## CdAl$_{2}$O$_{4}$ (cadmium aluminate) [I4$_{1}$/amd], Cu atom occupying a Cd lattice site (Cu$_{\mathrm{Cd}}$), 1/4 substitution
RPBE results
remark: doubtful: it includes the strain energy of another functional's geometry
substitutional energy: 1.49 eV

## LiZn3 [P63/mmc], neutral Zn vacancy, 24-atom cell
GGA-PBE results
remark: doubtful
density of electronic states g(E) within roughly 0.4 eV on either side of the Fermi level: 0.267 states/eV per atom

## SnSi$_{2}$GeO$_{8}$ [C2]
PW91 results
average volume per atom: 14.9 Å3/atom

## 1T-titanium ditelluride [P$\bar{3}$m1]
vdW-DF-C09 results
density of electronic states g(E) within roughly 0.2 eV on either side of the Fermi level: 0.457 states/eV per atom
average electron speed at the Fermi level: 4.551 10⁵ m/s

## BiSb$_{3}$SeTe$_{5}$ [Cm]
r²SCAN+D3(BJ) results
average volume per atom: 32.5 Å3/atom

## MnP-type nickel monosilicide, Ge atom occupying a Si lattice site (Ge$_{\mathrm{Si}}$), 1/16 substitution
MACE-MPA-0 (machine-learned potential) results
substitutional energy: 0.45 eV

## NiGe (nickel germanide), (100) film, with a thickness of about 8 Å
GGA-PBE results
unit-cell parameter a: 3.477 angstrom
lattice parameter b: 5.843 angstrom
average nearest-neighbor distance: 2.379 angstrom
vertical distance between the top and bottom atoms: 7.326 angstrom

## Si$_{2}$GeC [Pm]
GGA-PBEsol results
remark: doubtful: it includes the strain energy of another functional's geometry
SiGe–SiC mixing energy (Pm endmembers as reference): 51.80 meV per atom

## Ga$_{2}$Al$_{4}$PAs$_{5}$ [P3m1], Te atom occupying an As lattice site (Te$_{\mathrm{As}}$) (site 5 of 5), 1/15 substitution
r²SCAN results
remark: doubtful: it includes the strain energy of another functional's geometry
substitutional energy: 1.42 eV

## low cristobalite (silica)
non-SCC DFTB (tight binding) results
average volume per atom: 13.5 Å3/atom
experiment: volume = 14.27 Å³/atom (diffraction)

## In2PSb [P3m1], (11-20) surface, 8.7 Å film
PW91 results
CBM depth below vacuum: 3.66 eV

## Mg$_{2}$AsI [P3m1], Au atom occupying a Mg lattice site (Au$_{\mathrm{Mg}}$) (3-fold site), at a (0001) biaxial strain of -0.75% (ordered structure's axes), site fraction 1/18
PET-MAD-S 1.6 (machine-learned potential) results
substitutional energy: 2.02 eV